PBEsol gives 6H-ZnS (P63mc starting geometry (form 2)) a second-order elastic constant C33 of 169.0 GPa, a second-order elastic constant C44 of 31.63 GPa and a total energy per atom referenced to the wurtzite (B4) structure of -0.21 meV atom⁻¹.

SCAN gives ordered Nb0.5Ta0.5 (#123) (remark: without LO-TO splitting) a highest Γ-point phonon frequency of 173 1/cm.

PET-OMAD-S (machine-learned potential) predicts that fluorite-type Al2Pt has a lowest optical phonon frequency at Γ (imaginary shown as negative) of 239.6 1/cm.

PBEsol predicts that NaHZnSiO4 (P212121) has a maximum first-shell bond length around sodium of 2.782 angstrom.

PBEsol gives MnSiN2 (#33) an a-axis lattice constant of 5.162 angstrom, a cell parameter along the b axis of 6.333 angstrom, a cell length c of 5.080 angstrom, a ρ of 4.441 g/cc and an average distance from each atom to its closest neighbor of 1.818 angstrom. Measurements on MnSiN2 (Pna21) find a = 5.268, b = 6.513, c = 5.074 Å (293 K, powder XRD, on the paper's own axes) and a density of 4.22 g/cm³ (β-NaFeO2 type, directly measured, not X-ray).

PBE gives ordered Ga0.25Al0.75Sb0.5As0.5 (#38) a formation enthalpy of -0.28 eV per atom.

GW (G₀W₀@LDA) predicts that Mg2CaSb2 (#164) has a calculated bandgap of 1.43 eV.

PBEsol predicts that ordered SnGe0.5Si1.5N4 (#6) has an effective mass of electrons of 0.33 m_e.

MACE-MPA-0 (machine-learned potential) gives Sn2Pd3Ag3 (#6) (remark: doubtful: it relaxed to a cell whose proportions differ from the given one's by over 8%) a Hill shear modulus of 17.10 GPa, an E_VRH of 48.41 GPa, a Poisson's ratio from the Hill-averaged bulk and shear moduli of 0.416, a vL (polycrystal) of 3.393 km/s, a polycrystalline transverse sound velocity of 1.289 km/s and a Debye temperature derived from elastic moduli of 166.9 K.

PBE gives ordered Mg0.6Cd0.4O (#71) (constrained to the Mg3Zn2O5 lattice) a K0 of 240 GPa.

PBE predicts that Ni6Pt (#166) (ferromagnetic (11-20) planes stacked antiferromagnetically) has a ρ of 11.03 g/cc and an average distance from each atom to its closest neighbor of 2.481 angstrom.

LDA gives ordered Ge0.5Si0.5C (#156) (ε_biax = +3.6% in the (11-20) plane) a mean atomic volume of 11.6 Å³/atom.

r2SCAN predicts that NiPt2Rh (#156) (constrained to the CoPt2Ni lattice) has an average distance from each atom to its closest neighbor of 2.554 angstrom and an average of the 12 shortest interatomic distances from the Rh site of 2.646 angstrom.

PBE gives AlNbN2 (#164) (ε_biax = -2.4% in the (0001) plane) an a-axis lattice constant of 2.837 angstrom, a cell length c of 5.393 angstrom, a ρ of 6.532 g/cc, an average distance from each atom to its closest neighbor of 2.071 angstrom, a shortest bond length from N to its first coordination sphere of 2.017 angstrom and a maximum first-shell bond length around nitrogen of 2.235 angstrom.

r2SCAN predicts that Mn11NiO16 (P2) has a net magnetization of 0.11 μ_B/atom.

LDA predicts that CrN (#194) has a formation enthalpy of -0.95 eV per atom. In the lab, CrN (Fm-3m) shows a formation enthalpy of -123.1 kJ/mol, or -0.6379 eV/atom (298 K).

PBE gives Fe2MnSi (#166) (biaxially strained by -3% in the (11-20) plane, cell otherwise fixed) (remark: doubtful) a net magnetization of 0.00 μ_B/atom. In the lab, unstrained Fe2MnSi (Fm-3m) shows a saturation moment per atom of 0.65 μB (magnetization).

rev-vdW-DF2 predicts that Nb2S3Te (P-3m1) (remark: doubtful) has a D(E) averaged from about 0.4 eV below to about 0.4 eV above EF of 0.738 states/eV per atom.

MACE-MPA-0 (machine-learned potential) predicts that Mg3ZnO4 (Imm2) (-1% uniaxial strain along [100]) has a mean atomic volume of 11.4 Å³/atom.

PBE predicts that PbSi5Ge6 (#156) (uniaxially strained by +3% along [0001]) has a D(E) averaged from about 0.4 eV below to about 0.4 eV above EF of 0.181 states/eV per atom, an elastic strain energy of 6.319 meV atom⁻¹ and an axial stress under uniaxial loading (tensile positive) of 2.346 GPa.

optB88-vdW predicts that rock-salt MgS ([001]–[110] shear strain: +1.8%) (remark: doubtful) has an effective mass of electrons of 0.35 m_e.

SCAN predicts that ordered Sn0.3Si0.7 (#119) (uniaxially strained by +1.5% along [001]) has a D(E) averaged from about 0.2 eV below to about 0.2 eV above EF of 0.119 states/eV per atom.

PBEsol predicts that ordered Sn0.5Ge0.5S (#8) (remark: doubtful) has a Hill shear modulus of 30.34 GPa, an E_VRH of 75.56 GPa, a Poisson's ratio from the Hill-averaged bulk and shear moduli of 0.245, a vL (polycrystal) of 4.267 km/s, a polycrystalline transverse sound velocity of 2.478 km/s and a Debye temperature derived from elastic moduli of 294.6 K.

LAK gives AlYO3 (#74) (uniaxially strained by +1.5% along [001]) a calculated minimum direct band gap of 5.016 eV.

CHGNet 0.3.0 (machine-learned potential) gives CdO (#225) a mean atomic volume of 13.6 Å³/atom. Experiment gives it a volume of 12.94 Å³/atom (diffraction).

HSE06 predicts that an atomically thin sheet of ZrSSe (remark: doubtful) has an electron affinity (EA) of 4.89 eV.

r2SCAN gives V8MgLi3O16 (#8) a maximum local spin moment of 1.890 μB.

EAM (force field) predicts that AgAuNi2 (#25) has a mean atomic volume of 14.4 Å³/atom.

PBEsol gives YLuO3 (P3m1) a static dielectric constant of 19.0.

r2SCAN predicts that Zn2MgO3 (#8) (ε_biax = +1.2% in the (100) plane) has a maximum first-shell bond length around zinc of 2.000 angstrom and an ε⊥ (normal to the (100) plane) of -1.346 %.

PBEsol predicts that ZrO2 (#141) (constrained to the TiO2 lattice) (remark: without LO-TO splitting) has a highest Γ-point phonon frequency of 884 1/cm. Experiment gives unstrained ZrO2 (monoclinic, P21/c) a highest zone-centre phonon of 757 cm⁻¹ (highest Raman-active mode, Raman spectroscopy).

PET-OMat-S (machine-learned potential) gives InAu2Sb (#123) (remark: doubtful: it relaxed to a cell whose proportions differ from the given one's by over 8%) a second-order elastic constant C44 of 5.31 GPa, a Poisson's ratio from the Hill-averaged bulk and shear moduli of 0.448, a vL (polycrystal) of 2.596 km/s, a polycrystalline transverse sound velocity of 0.799 km/s and a Debye temperature derived from elastic moduli of 96.66 K.